## GaTaO4 (C2/m), temperature: 300, mass of: Ga, mass: 27.0
Boltzmann equation in r²SCAN, with Ga's mass set to 27 results
wave-like tunneling fraction of the lattice thermal conductivity at room temperature from the Boltzmann transport equation in r2SCAN with the mass of one element altered: 4.12 %
four-phonon contribution to the total scattering rate of heat-carrying phonons at room temperature with one element's mass modified (BTE, r2SCAN): 6.4 %
mean free path above which phonons carry half of the heat at room temperature (Boltzmann transport equation, r²SCAN, altered mass for one element): 88.7 nm
a-axis lattice thermal conductivity κ$_{lat}$ at room temperature with mass substitution on one element (r2SCAN, phonon BTE): 8.56 W/m-K
κ$_l$,b (300 K, BTE, r2SCAN, mass substitution on one element): 13.65 W/m-K
r²SCAN Boltzmann transport lattice thermal conductivity κ$_{lat}$ along c at room temperature with an artificial mass for one element: 9.05 W/m-K

## Al$_2$PbTe(211) surface (No. 122)
r²SCAN+rVV10 results
γ$_{surf}$: 0.58 J/m²

## RbLaW2O8 (C2/m)
r²SCAN with independent particles and HSE06's gap, where absorption reaches 1 per μm results
photon energy at α = 1 × 10⁴ cm⁻¹: 5.34 eV

## SrPd$_6$Sn$_4$(10$\bar{1}$1) surface (No. 187)
GGA-PBEsol results
γ$_{surf}$: 1.07 J/m²

## AgCdGaTe3 (Cc)
r²SCAN results
net magnetization: 0.00 μB per atom

## YInSn$_2$ (No. 65)
r²SCAN results
crystallographic density D$_x$: 6.86 g cm⁻³
E$_{hull}$ (compound itself excluded from the hull): 49 meV/atom
cohesive energy E$_c$: 3.71 eV per atom
density of states at the Fermi level: 0.56 per eV per atom

## PdGa2 (Fm-3m), temperature: 300, mass of: Ga, mass: 114.8
Boltzmann equation in r²SCAN, with Ga's mass set to 114.8 results
remark: without scattering by electrons; metallic, and in good metals electrons carry most of the heat; the lattice part leaves out scattering by electrons, so may be too high
κ$_l$,b (300 K, BTE, r2SCAN, mass substitution on one element): 1.53 W/m-K
r²SCAN Boltzmann transport lattice thermal conductivity κ$_{lat}$ along c at room temperature with an artificial mass for one element: 1.53 W/m-K

## barium yttrium oxide (No. 62)
r²SCAN0 results
remark: without LO-TO splitting
top zone-centre optical mode: 592 cm-1

## Na$_2$SnS$_3$ (No. 36)
r²SCAN results
net magnetization: 0.00 μB per atom

## Ag$_2$BeGeS$_4$ (No. 82)
r²SCAN+rVV10 results
net magnetization: 0.00 μB per atom

## Bi$_2$SnS$_4$ (No. 166)
rev-vdW-DF2 results
calculated bandgap energy: 0.55 eV
experimental value: Bi2SnS4 (hexagonal): band gap 0.54 eV

## Nb$_{11}$W$_5$(100) surface (No. 221)
r²SCAN results
γ$_{surf}$: 3.02 J/m²

## SrLa$_2$O$_4$ (No. 227)
r²SCAN results
a-axis lattice thermal conductivity at 600 K (r2SCAN, phonon BTE): 3.86 W/m-K
κ$_{ph}$(600 K) parallel to b from the Peierls–Boltzmann equation at the r²SCAN level: 3.86 W/m-K
c-axis lattice thermal conductivity at 600 K from the Boltzmann transport equation with r2SCAN: 3.86 W/m-K
phonon MFP at 50% of cumulative κ$_L$ at 600 K from the Boltzmann transport equation with r2SCAN: 43.9 nm
average LTC at 600 K excluding isotope scattering, from r2SCAN Boltzmann transport calculations: 3.87 W/m-K
four-phonon contribution to the total scattering rate of heat-carrying phonons at 600 K (BTE, r2SCAN): 9.0 %

## delafossite copper(I) gallium oxide
HSE results
calculated minimum direct energy gap: 3.79 eV
experimental value: CuGaO2 (Pna21): band gap 1.47 eV (powder, diffuse reflectance absorption edge)

## ordered ZnTe$_{0.25}$Se$_{0.75}$ (No. 160)
r²SCAN results
cell volume per atom: 24.1 Å3/atom

## orthorhombic ZnSiN2 (Pna21), (210) surface
r²SCAN results
γ$_{surf}$: 2.23 J/m²

## NbTe4Br (C2/c)
r²SCAN+rVV10 results
net magnetization: 0.00 μB per atom

## InSnSb (No. 156)
r²SCAN+rVV10 results
enthalpy of formation: -0.12 eV per atom

## Ta2NbWS8 (Imm2)
r²SCAN, for the best-conducting or the mean polarisation results
lowest plasmon excitation energy (polarization-averaged or polarized along the best-conducting direction): 1.05 eV

## rock-salt ZrC (Fm-3m)
r²SCAN results
ρ(300 K): 18.2 micro-ohm cm
experimental value: resistivity 61 μΩ cm (NaCl type (B1), 300 K, 98% dense)

## beta-C2S
HSE results
calculated bandgap energy: 6.66 eV

## TlNiAsO$_4$ (No. 148)
r²SCAN results
calculated bandgap energy: 2.86 eV

## K2WO4 (C2/m)
r²SCAN+rVV10 results
max. AOFM for longitudinal acoustic waves: 9.43 10⁻¹⁵ s³/kg
highest value of the Brillouin figure n⁷p²/(ρv): 144 10⁻⁹ m² s/kg
pressure coefficient of the mean refractive index: 14.21 10⁻³ per GPa

## Sr$_2$Cu$_2$ZrS$_5$ (No. 12)
Boltzmann equation in r²SCAN+rVV10 results
wave-like tunneling fraction of the lattice thermal conductivity at room temperature from the Boltzmann transport equation with r2SCAN: 9.80 %
r2SCAN Boltzmann-transport lattice thermal conductivity anisotropy (highest/lowest direction) at room temperature: 2.24
smallest principal value of the lattice thermal conductivity tensor at room temperature from the Boltzmann transport equation with r²SCAN: 1.49 W/m-K
mean phonon Γ/ω at room temperature (r2SCAN BTE): 3.40 %
orientation-averaged phonon thermal conductivity at room temperature from r²SCAN Boltzmann transport calculations: 2.16 W/m-K
average κ$_{lat}$ (r2SCAN+vdW, 300 K, grain size 20 nm): 1.28 W/m-K